Simulation summary

Within r²SCAN+rVV10, BeClN3 (No. 12) is found to have a cell volume per atom of 15.6 Å^3/atom.

As2KSn2 (No. 166) was studied in r²SCAN, where its cell volume per atom equals 28.5 Å^3/atom.

Within r²SCAN+rVV10, BaPbS2 (No. 123) is found to have a cell volume per atom of 29.4 Å^3/atom.

Experiment gives SrSb2O6 (P-31m) a volume of 14.35 Å³/atom (294 K, diffraction). Within r²SCAN, rosiaite-type strontium metaantimonate is found to have a cell volume per atom of 14.5 Å^3/atom.

PbLaSe (P4/nmm) was studied in r²SCAN, where its cell volume per atom equals 29.8 Å^3/atom.

Within r²SCAN+rVV10, KReP2 (P63/mmc) is found to have a cell volume per atom of 19.0 Å^3/atom.

Within r²SCAN, LiO3Sc2 (No. 12) is found to have a cell volume per atom of 10.3 Å^3/atom.

AcO6SrTi2 (No. 225) was studied in r²SCAN, where its cell volume per atom equals 12.3 Å^3/atom.

Within r²SCAN, Li5NdB16O28 (P1) is found to have a cell volume per atom of 9.6 Å^3/atom.

Within r²SCAN, TiPdSi (Pnma) is found to have a cell volume per atom of 14.7 Å^3/atom.

B8Cl2Nb5 (No. 166) was studied in r²SCAN, where its cell volume per atom equals 11.4 Å^3/atom.

Within r²SCAN+D4, TaTe3 (No. 11) is found to have a cell volume per atom of 28.7 Å^3/atom.

Within GGA-PBEsol, HMo2 (No. 162) is found to have a cell volume per atom of 11.0 Å^3/atom.

Within r²SCAN+rVV10, Ba(SH)(SeH) (P-1) is found to have a cell volume per atom of 23.9 Å^3/atom.

Ca3GeSe4 (No. 31) was studied in r²SCAN+rVV10, where its cell volume per atom equals 25.6 Å^3/atom.

Within r²SCAN, Ba3O4 (No. 44) is found to have a cell volume per atom of 20.1 Å^3/atom.

PbPtSe (No. 146) was studied in r²SCAN, where its cell volume per atom equals 22.2 Å^3/atom.

Within HSE06+D3, ammonium tetrafluorogallate (No. 140) is found to have a cell volume per atom of 8.8 Å^3/atom.

AlH2Na2Zn (No. 160) was studied in r²SCAN, where its cell volume per atom equals 17.3 Å^3/atom.

As2Pd2Rb (No. 12) was studied in r²SCAN+rVV10, where its cell volume per atom equals 24.4 Å^3/atom.

Cd2SbSe2I3 (R3m) was studied in r²SCAN, where its cell volume per atom equals 32.9 Å^3/atom.

Pd8Pt11Zn5 (P4/mmm) was studied in GGA-PBEsol, where its cell volume per atom equals 14.5 Å^3/atom.

As2Cd4CsI3 (No. 115) was studied in r²SCAN+rVV10, where its cell volume per atom equals 35.5 Å^3/atom.

CdLi4P2 (No. 160) was studied in r²SCAN+rVV10, where its cell volume per atom equals 15.3 Å^3/atom.

KLiO2Zn (No. 119) was studied in r²SCAN+rVV10, where its cell volume per atom equals 12.9 Å^3/atom.

Within r²SCAN, LiSiON (Pnma) is found to have a cell volume per atom of 9.8 Å^3/atom.

BaGaHSn (No. 156) was studied in r²SCAN+rVV10, where its cell volume per atom equals 23.8 Å^3/atom.

CsTi2As2H (P4/mmm) was studied in r²SCAN+rVV10, where its cell volume per atom equals 21.8 Å^3/atom.

BaPd2Sn2 (No. 129) was studied in GGA-PBEsol, where its cell volume per atom equals 23.8 Å^3/atom.

Experiment gives PbS4Tl2Zr (C2/c) a volume of 25.31 Å³/atom (296 K, diffraction). Within r²SCAN, PbS4Tl2Zr (No. 15) is found to have a cell volume per atom of 26.0 Å^3/atom.

Within r²SCAN, ILa2Ni2 (No. 187) is found to have a cell volume per atom of 26.1 Å^3/atom.

When MnO(OH) (Pnma) is measured, the volume is 8.72 Å³/atom (diffraction). Within r²SCAN+rVV10, MnO(OH) (Pmn21) is found to have a cell volume per atom of 8.3 Å^3/atom.